Computed values

DFT (PBEsol) gives yttrium niobate [Cmmm, orthorhombic] (at 2.5 GPa) a computed E_g of 2.22 eV. In experiments on YNbO4 (C2/c), the optical gap is 4.4 eV (at an unstated temperature, from Tauc plots of transmittance, on a single crystal). HSE06@PBE predicts that cotunnite-type barium iodide has a computed E_g of 4.16 eV. DFT (PBE) predicts that Ge2 N4 Si1 [P2_1/m, monoclinic] (+3% uniaxial strain along [001], other dimensions held) (remark: doubtful) has a strain energy E_s of 10.24 meV/atom. HSE06@PBE gives Li4Cl3Br [Cmmm] a computed E_g of 6.57 eV. MACE-MPA-0 (machine-learned potential) gives Pb1 Si6 Sn1 [R3m, rhombohedral] (on the lattice of SnGeSi6) an elastic constant C44 of 21.20 GPa, a Poisson's ratio (Voigt–Reuss–Hill average) of 0.325, a longitudinal wave velocity of the polycrystalline aggregate of 4.534 km/s, a transverse elastic wave velocity in the polycrystal of 2.311 km/s and a Debye temperature from elastic constants of 273.4 K. WC gives L21 Ni2MnGa (+1% biaxial strain in the (001) plane) a computed E_g of 0.00 eV. Measurements on unstrained Ni2MnGa (phase not stated) find a band gap of 0 eV (metallic, no gap). r2SCAN+rVV10 gives WMoS6 [Amm2] (remark: doubtful) an average DOS within approximately ±0.2 eV of the Fermi level of 0.332 states/eV per atom. PBE+U predicts that Cd2 Gd1 Nd1 Rh2 [Pnma, orthorhombic] has a ΔE_f of -0.55 eV/atom.